Computed values

w-BN (P63mc)
functional: HSE03
calculated direct band gap: 9.701 eV
experimental value: BN (hexagonal (layered), P63/mmc): smallest direct gap = 6.42 eV (film, 300 K, photocurrent excitation spectroscopy)

TiSSe, atomically thin sheet, uniaxially strained in-plane by -1.2%, normal to a shortest lattice vector
functional: LDA+SOC
electronic DOS in a window of about ±0.2 eV centered on the Fermi energy: 0.232 states/eV per atom

ZrMoN₂ (P6̄m2)
functional: r2SCAN+SOC
electronic DOS in a window of about ±0.2 eV centered on the Fermi energy: 0.356 states/eV per atom
avg. Fermi velocity v_F: 2.555 10⁵ m/s

Nb₂WMoSe₈ (Pmm2), -1.5% strain applied along the [001] axis
functional: r2SCAN+D3(BJ)
lattice constant a: 3.397 angstrom
b-axis length: 12.88 angstrom
c-axis lattice parameter: 5.768 angstrom
mass density: 7.220 g/cc
⟨d_NN⟩: 2.539 angstrom
shortest bond length from W to its first coordination sphere: 2.516 angstrom